zirconium(III) nitride in I4/mmm, no. 139 / vdW-DF-cx / computed band gap: 0.00 eV; vs expt.: ZrN (NaCl type, Fm-3m): band gap 0 eV (a metal, no gap)
antifluorite dilithium selenide(110) surface, 4.3 Å film / PBE / EA: 2.03 eV
Sn2AuAg4In5 in Cm, no. 8 / PBE / computed band gap: 0.00 eV
Hf2ZrSTe3Se2 in Cm, no. 8 / r2SCAN+D3(BJ) / ΔH_f: -1.33 eV per atom
Fe2GeSi(100) surface in P21, no. 4, 13.7 Å film / PBE / vacuum work function: 4.41 eV
HfTi2VO8 in Cmm2, no. 35 / PBEsol / density of states within about 0.4 eV of the Fermi energy: 0.310 states/eV per atom / spin polarisation near the Fermi level: 86.87 % / largest local spin magnetic moment μ_spin: 0.715 μ_B
Zr2Sn2S5Se3 in Cm, no. 8 / LDA / computed energy gap between occupied and unoccupied states: 0.000 eV
rock-salt titanium(IV) carbide / SCAN / density of states within about 0.4 eV of the Fermi energy: 0.137 states/eV per atom
hafnium zirconate(010) surface in Cmmm, no. 65, 6.9 Å film / MACE-MPA-0 (machine-learned potential) / E_surf: 0.64 J/m^2
ZrTi3N4 in Cmmm, no. 65, V_N^{0} (next to 4 Ti and 2 Zr), 32-atom cell, from the pure elements / PBE / defect formation enthalpy ΔH_f: 2.65 eV
BeCdZnSe3(11-20) surface in P3m1, no. 156, 5.9 Å film / r²SCAN / EA: 3.58 eV
rutile magnesium difluoride(100) surface in P42/mnm, no. 136, 7.0 Å film / HSE06@PBE / computed E_g^dir: 8.664 eV; vs expt.: bulk MgF2 (P42/mnm): band gap 12.0 eV
GeSiN2O in Cm, no. 8, V_N^{0} (next to 1 Ge and 2 Si), 30-atom cell / revTPSS / net spin magnetic moment per cell: 1 μ_B / largest local spin magnetic moment μ_spin: 0.165 μ_B
anatase-type zirconium(IV) oxide(001) surface, 13.5 Å film / PBE / mean nearest-neighbor separation: 2.078 angstrom / distance between the top and bottom atomic planes of the slab: 11.73 angstrom / smallest interatomic separation: 2.072 angstrom
open-framework elemental silicon (Si24), V_Si^{0} (site 2 of 3), 36-atom cell / HSE06 (remark: doubtful: the moment doesn't fit the electron count, so bands are partly filled on this k-mesh) / computed energy gap between occupied and unoccupied states: 0.000 eV / net spin magnetic moment per cell: 1.5 μ_B / largest local spin magnetic moment μ_spin: 0.182 μ_B
rutile vanadium(IV) oxide(100) surface, 11.5 Å film / PBEsol / magnetization M: 0.33 Bohr magnetons per atom
NaSnP(11-20) surface in P63mc, no. 186, 3.9 Å film / PBE0@PBE / computed band gap: 2.07 eV; vs expt.: bulk NaSnP (P63mc): optical gap 0.95 eV (from a Tauc plot for an indirect gap, at an unstated temperature, by diffuse reflectance)
NaLiPNbS6 in R3, no. 146 / PBE / conduction-band effective mass: 1.26 mₑ
NiAl in C2/m, (100) surface, 16.0 Å film / SevenNet-0 (machine-learned potential) / E_surf: 1.88 J/m^2
Si2AsP, sheet / PBE / ΔH_f: -0.12 eV per atom
α-cristobalite silicon(IV) oxide(001) surface in P41212, no. 92, 8.8 Å film / PBE+D3(BJ) (remark: doubtful: it includes the strain energy of another functional's geometry) / E_surf: 2.06 J/m^2; vs expt.: SiO2 (phase not stated): mean surface energy 0.3 J/m²
Ti3AlO6 in R3, no. 146, V_Ti^{0} (site 3 of 3), 40-atom cell / PBEsol / density of states within about 0.4 eV of the Fermi energy: 0.522 states/eV per atom
Ag3LiS2 in Ibam, no. 72 / PET-OMat-S (machine-learned potential) / V/N: 22.1 Å³ per atom
NbW2C2N in P3m1, no. 156, N_i^{0}, 24-atom cell, from the pure elements / LDA (remark: doubtful) / defect formation enthalpy ΔH_f: 3.00 eV
CdHg4Se5(100) surface in I-4m2, no. 119, 8.9 Å film / r2SCAN+D3(BJ) (remark: doubtful: it includes the strain energy of another functional's geometry) / E_surf: 0.31 J/m^2
Cd5S2Se2Te in Imm2, no. 44 / PET-OMAD-S (machine-learned potential) / K_0: 51 GPa
W2MoSi6(001) surface in C222, no. 21, 19.8 Å film / HSE06 / computed band gap: 0.00 eV
TaNbW2O8 in Cmm2, no. 35 / WC (remark: doubtful: it includes the strain energy of another functional's geometry) / mixing energy relative to NbWO4 and TaWO4 in the P-421m structure: -1.276 meV per atom
Hg4TeS3 in P-43m, no. 215 / LDA / maximum phonon frequency at Γ (simulation cell): 259.8 cm^-1 / mixing energy relative to HgTe and HgS in the F-43m structure: 23.85 meV per atom
TaMo5 in P4/mmm / PBEsol / computed band gap: 0.00 eV
CdHg4S5(100) surface in Imm2, no. 44, 6.2 Å film / PBEsol / EA: 4.57 eV
Sc4In3N7 in C2/m, no. 12 / r2SCAN+rVV10 / computed largest energy gap near the Fermi level: 1.761 eV / computed energy gap between occupied and unoccupied states: 1.761 eV